Task: estimate the r²SCAN result for BaMg3Ag (space group P21/m, monoclinic).
Answer: mean atomic volume 27.7 Å^3/atom

Task: estimate the r2SCAN+rVV10 result for La3Sb2Te (space group P-3m1).
Answer: mean atomic volume 34.5 Å^3/atom

Task: estimate the r2SCAN+rVV10 result for K(NH3)2S (space group C2/c, monoclinic).
Answer: mean atomic volume 11.3 Å^3/atom

Q: What does r2SCAN+rVV10 give for Th7Te12 (space group P-6, hexagonal)?
A: The mean atomic volume is 31.1 Å^3/atom.

Q: What does r²SCAN give for V5Ru3 (space group Cmmm, orthorhombic)?
A: The mean atomic volume is 13.2 Å^3/atom.

Q: What does r²SCAN give for Ba2Pd5Au12 (space group R-3m, rhombohedral)?
A: The mean atomic volume is 19.5 Å^3/atom.

Q: What does r²SCAN give for CaMnOS (space group Pnma, orthorhombic)?
A: The mean atomic volume is 18.1 Å^3/atom.

Task: estimate the r²SCAN result for Y4Rh7Sn6 (space group Im-3m, cubic).
Answer: mean atomic volume 19.6 Å^3/atom

Task: estimate the r2SCAN+rVV10 result for CsBi2Cl7 (space group Cmmm, orthorhombic).
Answer: mean atomic volume 32.1 Å^3/atom

Task: estimate the r2SCAN+rVV10 result for C8H5F (space group P21, monoclinic).
Answer: mean atomic volume 10.4 Å^3/atom
Experimentally, it has a volume of 10.87 Å³/atom (90 K, diffraction).

Task: estimate the r²SCAN result for LaY(PO4)2 (space group P-3m1, trigonal).
Answer: mean atomic volume 14.3 Å^3/atom

Task: estimate the r²SCAN result for Mn2TiS4 (space group Cm).
Answer: mean atomic volume 18.3 Å^3/atom